When Sn<sub>3</sub>Np [P4/mmm, #123] is calculated with MACE-MPA-0 (machine-learned potential), the volume is 25.7 Å³ per atom. When Sn3Np (Pm-3m) is measured, the volume is 24.77 Å³/atom (diffraction).
When Hg<sub>3</sub>ZnS<sub>4</sub> [R3m, #160] is calculated with HSE06, the volume is 24.5 Å³ per atom.
When AlAgNiTa [F-43m, #216] is calculated with PBEsol, the volume is 14.6 Å³ per atom.
When Sr2SnO4 [Fddd] is calculated with r²SCAN+D3(BJ), the volume is 17.5 Å³ per atom.
When C<sub>12</sub>H<sub>10</sub>P<sub>2</sub>Te<sub>2</sub> [P1, #1] is calculated with rVV10, the volume is 13.2 Å³ per atom.
We ran BEEF-vdW on AgScGe<sub>2</sub> [P4/nmm, #129] and found that its volume is 18.7 Å³ per atom.
When Au<sub>3</sub>SiTe<sub>4</sub> [I-42m, #121] is calculated with PBEsol, the volume is 28.9 Å³ per atom.
We ran r2SCAN on double perovskite Sr2AlTaO6 [Fm-3m] and found that its volume is 11.8 Å³ per atom.
We ran r2SCAN on W<sub>3</sub>VO<sub>8</sub> [Immm, #71] and found that its volume is 10.9 Å³ per atom.
When wurtzite ZnTe is calculated with r2SCAN, the volume is 28.6 Å³ per atom. In the lab, ZnTe (P63mc) shows a volume of 27.59 Å³/atom (diffraction).
We ran HSE06 on Fe5Pt4Ni [P4/mmm] (+0.75% uniaxial strain along [001]) and found that its volume is 13.8 Å³ per atom.
We ran PBEsol on VNbN<sub>2</sub> [Imm2, #44] and found that its volume is 9.6 Å³ per atom.
When Pb<sub>3</sub>SiO [Pm-3m, #221] is calculated with PBEsol, the volume is 23.7 Å³ per atom.
We ran r2SCAN on Pb2RuTaO6 [P4/mmm] (-2% biaxial strain in the (110) plane) and found that its volume is 12.7 Å³ per atom.
We ran PET-OMAD-S (machine-learned potential) on Ga<sub>3</sub>LiCa [I-4m2, #119] (ε_[100] = -1.5%, uniaxial) and found that its volume is 18.8 Å³ per atom.
We ran PBEsol on Mg<sub>6</sub>Cd<sub>2</sub>S<sub>5</sub>Te<sub>3</sub> [P3m1, #156] and found that its volume is 26.7 Å³ per atom.
When CdTiSeO6 [P-31c] is calculated with PBEsol, the volume is 11.5 Å³ per atom.
When CaSb [P63/mmc] is calculated with WC (remark: doubtful: the k-mesh, or the interpolation on it, may be too coarse), the volume is 31.5 Å³ per atom.
We ran PBEsol on Ga<sub>2</sub>CuIr<sub>2</sub>CrTi<sub>2</sub> [P-4m2, #115] (ε_[100] = +1.5%, uniaxial) and found that its volume is 13.7 Å³ per atom.
We ran r2SCAN on IrRu<sub>3</sub> [P3m1, #156] (-2.4% biaxial strain parallel to (0001)) and found that its volume is 13.2 Å³ per atom.
When Mn<sub>4</sub>GeC<sub>2</sub>As [P-6m2, #187] is calculated with LDA, the volume is 10.3 Å³ per atom.
We ran rev-vdW-DF2 on Sn<sub>2</sub>NbSe<sub>3</sub>S<sub>3</sub> [R3, #146] and found that its volume is 24.5 Å³ per atom.
When NiCuAl2 [Imm2] is calculated with MACE-MPA-0 (machine-learned potential), the volume is 12.9 Å³ per atom.
When Xe [P6<sub>3</sub>/mmc, #194] (under 8 GPa) is calculated with HSE06+D3, the volume is 37.1 Å³ per atom.